Simulation summary

Calculations on gray tin (Sn) with revPBE yield a cell length a of 6.710 Å. Experiment gives it a = 6.489 Å (α, diamond, below 13 C).
Calculations on LaAl (Cmcm, no. 63) with vdW-DF2 yield a cell length a of 9.681 Å, a b of 7.881 Å and a c of 5.935 Å.
Calculations on Pr2Te4O11 (C2/c) with BEEF-vdW yield a cell length a of 12.952 Å, a b of 5.348 Å, a c of 16.803 Å and a lattice angle β of 104.74 deg.
With RPBE, we obtain for Na2Ti6O13 (C2/m) a cell length a of 15.463 Å, a b of 3.777 Å, a c of 9.373 Å and a lattice angle β of 99.70 deg.
Calculations on α-MnSO$_4$ with r²SCAN yield a cell length a of 5.280 Å, a b of 8.055 Å and a c of 6.800 Å. As measured, it has a = 5.267, b = 8.046, c = 6.848 Å (diffraction, on the paper's own axes).
With HSE, we obtain for K$_2$Mo$_3$O$_{10}$ (C2/c, no. 15) a cell length a of 14.230 Å, a b of 8.246 Å, a c of 8.827 Å and a lattice angle β of 98.79 deg.
Calculations on RbTbSe2 (R-3m) with GGA-PBEsol yield a cell length a of 4.183 Å and a c of 23.581 Å. Experiment gives it a = 4.22, c = 23.631 Å (153 K, X-ray diffraction).
With vdW-DF-cx, we obtain for HoCoO3 (Pnma) a cell length a of 5.443 Å, a b of 7.298 Å and a c of 5.053 Å. In experiments on it, a = 5.416, b = 7.375, c = 5.144 Å (diffraction, on the paper's own axes).
Calculations on Li2MoO3(TeO3) (P21/c) with r²SCAN yield a cell length a of 5.378 Å, a b of 13.071 Å, a c of 8.437 Å and a lattice angle β of 124.49 deg.
With optB86b-vdW, we obtain for pyrope garnet Mg$_3$Al$_2$Si$_3$O$_{12}$ a cell length a of 11.506 Å. When Mg3Al2Si3O12 (Ia-3d) is measured, a = 11.459 Å (298 K, X-ray powder diffraction at 25 °C).
Calculations on KH$_3$Se$_2$O$_6$ (Pbcn, no. 60) with vdW-DF3-opt2 yield a cell length a of 15.920 Å, a b of 6.146 Å and a c of 6.280 Å.
With r2SCAN+D4, we obtain for skutterudite RhSb$_3$ a cell length a of 9.276 Å. When RhSb3 (Im-3) is measured, a = 9.232 Å (unfilled skutterudite, powder).
With r2SCAN+D4, we obtain for delafossite AgInO2 (R-3m) a cell length a of 3.271 Å and a c of 18.923 Å. Measurements on AgInO2 (R-3m) find a = 3.276, c = 18.875 Å (3-layer polytype, powder X-ray diffraction).
Calculations on L21 Ni$_2$ZrAl with B3LYP yield a cell length a of 6.145 Å. Experimentally, Ni2ZrAl (Fm-3m) has a = 6.12 Å.
With vdW-DF2, we obtain for marcasite-type RuSb$_2$ a cell length a of 6.185 Å, a b of 6.984 Å and a c of 3.381 Å. When it is measured, a = 5.951, b = 6.674, c = 3.179 Å (X-ray diffraction, on the paper's own axes).
Calculations on zinc blende AlN with r2SCAN+D4 yield a cell length a of 4.358 Å. In experiments on AlN (F-43m), a = 4.38 Å (zincblende, 298 K).
Calculations on zinc blende InAs with optB86b-vdW yield a cell length a of 6.130 Å. Measurements on it find a = 6.058 Å (cubic).
With LAK, we obtain for Zn$_2$In$_2$S$_5$ (R3m, no. 160) a cell length a of 3.938 Å and a c of 46.194 Å. In experiments on it, a = 3.85, c = 46.27 Å (IIIa, 300 K).
Calculations on CaI$_2$ (P$\bar{3}$m1, no. 164) with r2SCAN+D4 yield a cell length a of 4.490 Å and a c of 7.055 Å. As measured, it has a = 4.48, c = 6.96 Å (diffraction).
Calculations on rhombohedral Bi (R$\bar{3}$m, no. 166) with r2SCANh yield a cell length a of 4.506 Å and a c of 12.517 Å. When it is measured, a = 4.546, c = 11.862 Å (hexagonal axes, 298 K, asymmetric X-ray film method).
Calculations on LaPt (Cmcm, no. 63) with GGA-PBEsol yield a cell length a of 3.941 Å, a b of 10.974 Å and a c of 4.502 Å. As measured, LaPt (Cmcm) has a = 3.974, b = 11.037, c = 4.558 Å (on the paper's own axes).
Calculations on Cs2AgBiCl6 double perovskite (Fm-3m) with HSE yield a cell length a of 10.925 Å. Experimentally, it has a = 10.775 Å (powder X-ray diffraction at room temperature).
With r2SCAN+D4, we obtain for BaV$_2$O$_5$(SeO$_3$) (Pnma, no. 62) a cell length a of 13.935 Å, a b of 5.359 Å and a c of 8.954 Å. Measurements on it find a = 13.929, b = 5.379, c = 8.985 Å (296 K, diffraction, on the paper's own axes).
With optB86b-vdW, we obtain for Ba3Tb2P4S16 (Pbcn) a cell length a of 19.041 Å, a b of 10.231 Å and a c of 12.601 Å. Experimentally, it has a = 19.113, b = 10.261, c = 12.616 Å (293 K, diffraction, on the paper's own axes).